When a (110) slab of chalcopyrite CuAlS2 (film thickness 3.7 Å) is calculated with PBEsol, the surface energy is 0.51 J/m2.
When a (110) slab of TiNi2Al (Fm-3m) (film thickness 6.3 Å) is calculated with LDA (remark: doubtful: it includes the strain energy of another functional's geometry), the surface energy is 2.13 J/m2.
We ran PBE+D4 on a (100) slab of Zn5S2Se3 (I-4m2) (film thickness 4.0 Å) (remark: doubtful: it includes the strain energy of another functional's geometry) and found that its surface energy is 0.48 J/m2.
When a neutral Si-on-Ge antisite defect (site 2 of 5) in SiGe7 (Amm2) (32-atom supercell, Si-rich conditions) is calculated with LDA (remark: doubtful: it includes the strain energy of another functional's geometry), the defect formation energy is 0.13 eV.
We ran r²SCAN on a (001)-cut slab of SiO2 (about 9 Å thick, with selenium in place of the outermost oxygen) and found that its electron affinity is 3.93 eV.
We ran PBE on a neutral O vacancy in TiFeO3 (R3c) (40-atom cell) and found that its net spin moment of the cell is 0.016 μB and its largest spin moment on one atom is 3.459 μB.
When In5N4As (Imm2) is calculated with PBE, the density of states within about 0.2 eV of the Fermi level is 0.098 states/eV per atom.
We ran SevenNet-l3i5 (machine-learned potential) on GaLuO3 (R3) and found that its volume is 12.2 Å³/atom.
When a 2D sheet of WO2 (P63/mmc) (2 monolayers) is calculated with rev-vdW-DF2, the cleavage energy is 0.32 J/m2.
We ran LDA on a neutral S-site vacancy (site 2 of 6) in PdTaNbS6 (Cm) (27 atoms per supercell, pure elements as reference) (remark: doubtful: it includes the strain energy of another functional's geometry) and found that its defect formation energy is 3.05 eV.
When a (11-20) slab of Al5PAs4 (R3m) (film thickness 4.0 Å) is calculated with PET-OMat-S (machine-learned potential), the surface energy is 0.59 J/m2.
We ran PBE on a (0001) film of RbSn3 (about 8 Å thick, with Li for the outermost Rb) and found that its density of states within about 0.2 eV of the Fermi level is 0.361 states/eV per atom.
When a (100) slab of CoB (Pnma) (film thickness 10.2 Å) is calculated with PBE, the computed band gap is 0.00 eV. In experiments on bulk CoB (Pnma), the band gap is 0 eV (a metal, no gap).
We ran r²SCAN on the (001) surface of MoSi2-type Hf2Cu (I4/mmm) (11.0 Å film) and found that its computed band gap is 0.00 eV.
We ran PBE+D3 on a neutral Ga vacancy (site 1 of 2) in GaSe (P-6m2) (under -0.75% of biaxial strain in the (0001) plane, 32-atom cell) and found that its computed widest gap near the Fermi level is 0.393 eV and its computed gap between filled and empty levels is 0.000 eV. In the lab, undoped GaSe (P-6m2) shows a band gap of 2.0 eV (300 K).
When a 2D sheet of alpha-AgF2 (2 monolayers) is calculated with PBE+D3(BJ), the density of states within about 0.2 eV of the Fermi level is 0.542 states/eV per atom.
We ran r²SCAN+SOC on a (11-20) slab of Nb2CSb MAX phase (film thickness 6.6 Å) (remark: doubtful: it includes the strain energy of another functional's geometry) and found that its surface energy is 1.87 J/m2.
When Hf2CN (P4/mmm) is calculated with LDA, the density of states within about 0.2 eV of the Fermi level is 0.221 states/eV per atom and the mean Fermi velocity is 8.870 10⁵ m/s.
When Al3InN2P2 (R3m) is calculated with SevenNet-l3i5 (machine-learned potential), the shear modulus (Hill average) is 30.47 GPa, the Young's modulus (Hill average) is 82.02 GPa, the elastic constant C11 is 122.1 GPa, the elastic constant C12 is 59.78 GPa, the elastic constant C13 is 66.85 GPa and the elastic constant C33 is 185.8 GPa.
When a sheet of TaNbS4 (P2/m) (2 layers) is calculated with RPBE, the density of states within about 0.2 eV of the Fermi level is 0.512 states/eV per atom.
We ran PET-OMAD-S (machine-learned potential) on a neutral Tl-on-Sb antisite defect in TlSbPBr (R3m) (28 atoms per supercell, pure elements as reference) and found that its defect formation energy is 0.35 eV.
When the neutral H interstitial in anatase-type IrO2 (30-atom simulation cell) is calculated with r²SCAN, the density of states within about 0.4 eV of the Fermi level is 0.468 states/eV per atom.
We ran PET-OMAD-S+D3(BJ) (machine-learned potential) on nantokite (CuCl) and found that its energy of formation is -0.38 eV/atom. Measurements on CuCl (F-43m) find a formation enthalpy of -135 kJ/mol, or -0.7 eV/atom (298 K).
We ran LAK on a (100) slab of ScTaO4 (I-4m2) (film thickness 3.9 Å) and found that its electron affinity is 2.84 eV.